Computed values

| formula | space group | system | theory | remark | result | experiment |
|---|---|---|---|---|---|---|
| ScRh3 | Pm-3m, cubic | - | AM05 | - | unit cell dimension a 3.866 Å | a = 3.909 Å (diffraction) |
| alpha-SnO | - | - | r2SCAN+D3 | - | formation enthalpy -1.40 eV per atom | formation enthalpy -285.8 kJ/mol (298 K) |
| K2PdSe10 | Pbam, orthorhombic | geometry from r2SCAN plus rVV10 nonlocal correlation | G0W0 and the Wannier-Mott model, for the lowest exciton, which may be dark or indirect | with the binding by the Wannier–Mott model | theoretical optical band gap 1.65 eV | - |
| PrNi5 | P6/mmm, hexagonal | - | RPBE | 4f moments left out | Ni spin moment 0.41 Bohr magnetons | - |
| tetragonal Mn2Sb | - | - | HSEsol | - | magnetic moment 0.30 Bohr magnetons per atom | saturation moment per atom 0.633 μB |
| K4Ge(P2S6)2 | C2/c | - | r2SCAN+D3 | - | unit cell dimension a 11.993 Å; b-axis lattice constant 7.756 Å; c lattice constant 23.161 Å; angle β between lattice vectors a and c 99.85 ° | - |
| Ti3O5(OH)2 | C2/m, monoclinic | - | B3LYP | - | atomic volume 12.1 Å³/atom | volume 11.31 Å³/atom (300 K, diffraction) |
| tetragonal Na3PS4 | P-421c | - | r2SCANh | the highest of several in any direction | LO phonon frequency at Γ 574 cm⁻¹ | - |
| Ti2GaN MAX phase | - | - | optB88-vdW | - | c33 278 GPa; c44 120 GPa; c66 108 GPa | - |
| NbBr5 | P-1, triclinic | - | SCAN | - | formation enthalpy -0.99 eV per atom | NbBr5 (phase not stated): formation enthalpy -133 kcal/mol (298 K) |
| rhombohedral CrBr3 | - | - | r2SCAN+D4 | without LO-TO splitting | highest-frequency Γ mode without LO–TO splitting 304 cm⁻¹ | highest zone-centre phonon 278 cm⁻¹ (rhombohedral BiI3 type, single crystal, Raman spectroscopy) |
| double perovskite Ba2MgWO6 | Fm-3m, cubic | - | revPBE+D3 | of the electrons alone, at long wavelengths | index of refraction 2.13; birefringence δ 0.000 | - |
| KPb2Cl5 | P2_1/c, monoclinic | - | PBE | it relaxed far from the starting structure | c33 35.0 GPa; c44 10.2 GPa; c66 10.6 GPa | - |
| calcite-type FeBO3 | - | - | revPBE | without LO-TO splitting | highest-frequency Γ mode without LO–TO splitting 1149 cm⁻¹ | - |
| cubic VN | - | - | r2SCAN+rVV10 | - | V spin moment 1.03 Bohr magnetons | - |
| defect chalcopyrite CdGa2S4 | I-4 | - | HSE06 | - | unit cell dimension a 5.608 Å; c lattice constant 10.284 Å | a = 5.577, c = 10.08 Å (defect chalcopyrite, 298 K) |
| Tl | P63/mmc | - | PBE | - | atomic volume 31.4 Å³/atom | volume 28.57 Å³/atom (297 K, diffraction) |
| GaBr3 | P2_1/c, monoclinic | - | MS2 | - | atomic volume 36.7 Å³/atom | volume 32.76 Å³/atom (diffraction) |
| BaEr2ZnO5 | Pnma | - | r²SCAN | - | static k value 18.5 | static permittivity 16.3 (ceramic, at 9.9 GHz) |
| EuCdGeS4 | Ama2 | - | BLYP | - | Eu spin moment 6.83 Bohr magnetons | - |
| SrMg3SiN4 | I4_1/a, tetragonal | - | PBE0 | - | formation enthalpy -1.05 eV per atom | - |
| RbCaF3 | Pm-3m | - | BEEF-vdW | - | shear modulus of a randomly oriented polycrystal 26.4 GPa; E_iso 66.1 GPa; isotropic Poisson's ratio 0.253; c11 91.8 GPa; c12 21.0 GPa; c13 21.0 GPa | shear modulus 27.28 GPa (cubic perovskite, 298 K, Hill average of measured single-crystal elastic constants, ultrasonic pulse), Poisson's ratio 0.27 (perovskite, 298 K, Hill average of measured single-crystal constants, ultrasonic pulse) |
| K4Nb2S11 | Pca2_1, orthorhombic | - | HSE06 | - | theoretical energy gap 2.33 eV | - |
| chalcopyrite CuInTe2 | - | - | HSEsol | - | theoretical smallest valence-to-conduction band separation at the same k-point 1.05 eV | band gap 1.01 eV (chalcopyrite) |